| crystal | symmetry | case | theory | remark | result | experiment |
|---|---|---|---|---|---|---|
| ScPt2Zn (100) | I-4m2 | 7.6 Å thick layer | WC | doubtful: it includes the strain energy of another functional's geometry | surface formation energy 1.88 J/m2 | - |
| TiNiCu2 | P21/m | - | r2SCAN | - | atomic volume 12.4 A^3/atom | - |
| CoNi4Al5 | C2/m | - | PBEsol | - | bulk modulus K 177 GPa | - |
| Ni3Cu3Sn2 | Pmmm | neutral Ni vacancy (next to 6 Cu, 2 Ni and 4 Sn), 32-atom cell | r2SCAN | - | density of states within about 0.4 eV of the Fermi energy 0.483 states/eV per atom | - |
| SnSeTe | Pnma | - | vdW-DF3-opt2 | - | calculated band-gap energy 0.00 eV | - |
| HfTi2C2 (11-20) | R-3m | 9.4 Å thick layer | r2SCAN | - | density of states within about 0.2 eV of the Fermi energy 0.661 states/eV per atom | - |
| Ba2CaF6 (010) | Immm | 11.9 Å thick layer | PBEsol | - | ionization potential 6.75 eV | - |
| MnFe4Ni2Ga | Amm2 | - | PET-OMat-S (machine-learned potential) | - | bulk modulus K 179 GPa | - |
| W4C3 | I4/mmm | N at the C position (site 2 of 2), 1-in-15 replacement | r²SCAN+SOC | - | density of states within about 0.4 eV of the Fermi energy 0.373 states/eV per atom | - |
| CdHg4Se2Te3 (11-20) | R3m | 4.5 Å thick layer | TASK | - | electron affinity 3.39 eV | - |
| NbVO5 | P4/nmm | (100) surface, 10.2 Å film | PBEsol+U | doubtful: it includes the strain energy of another functional's geometry | surface formation energy 0.78 J/m2 | - |
| IrNi2RuCu2 | C2/m | - | r2SCAN | doubtful: it includes the strain energy of another functional's geometry | formation energy per atom 0.11 eV per atom | - |
| Hf6CN5 | Cmmm | (010) surface, 13.6 Å film | HSE06 | - | work function 1.96 eV | - |
| ZnTiO3 | Cmc21 | (110) surface, 11.8 Å film | HISS | - | calculated direct gap E_g,dir 5.321 eV | bulk ZnTiO3 (R-3): band gap 3.1 eV |
| HfRh6Al5 | Cmmm | (010) surface, 18.9 Å film | r2SCAN | - | surface formation energy 1.88 J/m2 | - |
| FeNi3Ga12 | Amm2 | - | PBEsol | - | D_calc 7.207 g/cm^3; average nearest-neighbor distance ⟨d_NN⟩ 2.358 Å; cell parameter a 6.496 Å; unit-cell edge length b 8.613 Å; c 8.801 Å; average distance d_avg from Ni to the 9 nearest atoms 2.460 Å | - |
| Sr2PtAuN | P4/mmm | neutral missing Sr atom, 30-atom simulation cell | vdW-DF3-opt1 | - | density of states within about 0.4 eV of the Fermi energy 0.425 states/eV per atom | - |
| FeBiO4 | I41md | neutral missing O atom (2-fold site), 36-atom supercell, referenced to the pure elements | r2SCAN | doubtful: the cells may be in different spin or electronic states, so their differences needn't come from the stated change | defect formation enthalpy ΔH_f 0.48 eV | - |
| CdCl2-type cobalt chloride | - | - | r²SCAN+rVV10 | - | atomic volume 20.4 A^3/atom | volume 21.09 Å³/atom (diffraction) |
| In2GaP3 | R3 | neutral missing Ga atom (site 1 of 2), 24-atom supercell, referenced to the pure elements | PBEsol+D3(BJ) | doubtful: it includes the strain energy of another functional's geometry | defect formation enthalpy ΔH_f 4.59 eV | - |
| Al3GaSe3S2 | Cm | - | PBEsol | - | density of states within about 0.4 eV of the Fermi energy 0.211 states/eV per atom | - |
| GaAl3N2P2 (11-20) | P3m1 | 3.5 Å thick layer | PBEsol | - | ionization potential 5.85 eV | - |
| LiCu3ZrSe4 | P-43m | - | r2SCAN | doubtful | m_e* 0.51 m₀ | - |
| La3CdAlS7 | P63 | - | DD-r²SCANH | - | calculated max. energy gap near E_F 3.687 eV; calculated ε(lowest unoccupied) − ε(highest occupied) 3.687 eV | - |
| RuIn3 | P42/mnm | - | HSE06 | - | calculated direct gap E_g,dir 1.113 eV | - |
| Rb2Po3 | Cc | Cs at the Rb position (site 2 of 2), 1-in-12 replacement | PBEsol | - | calculated max. energy gap near E_F 0.253 eV; calculated ε(lowest unoccupied) − ε(highest occupied) 0.253 eV | - |
| Ni9Ge2As | P4/mmm | neutral missing As atom, 48-atom simulation cell | BEEF-vdW | - | density of states within about 0.4 eV of the Fermi energy 0.825 states/eV per atom | - |
| ordered Sn0.5Ge0.5Se | Cm | neutral Se self-interstitial, 48-atom supercell, referenced to the pure elements | optB88-vdW | doubtful: it includes the strain energy of another functional's geometry | defect formation enthalpy ΔH_f 2.59 eV | - |
| VCuGa2 | P4/mmm | neutral Ga on the vanadium site, 32-atom supercell, referenced to the pure elements | HSE06 | doubtful: it includes the strain energy of another functional's geometry | defect formation enthalpy ΔH_f 3.07 eV | - |
| TiCu2 | Fd-3m | Co at the Cu position, 1-in-16 replacement | r2SCAN | doubtful | density of states within about 0.4 eV of the Fermi energy 0.808 states/eV per atom; spin polarization near E_F 18.84 %; total magnetization of the cell 13.66 μB; largest local magnetic moment (spin contribution) 1.401 μB | - |
| CsMoTeO6 (11-20) | P312 | 5.4 Å thick layer | PBEsol | - | surface formation energy 0.29 J/m2 | - |
| Ti7Nb3Ga3Sb3 | P-62m | neutral missing Ti atom (15-fold site), 32-atom simulation cell | r2SCAN | - | density of states within about 0.4 eV of the Fermi energy 0.752 states/eV per atom | - |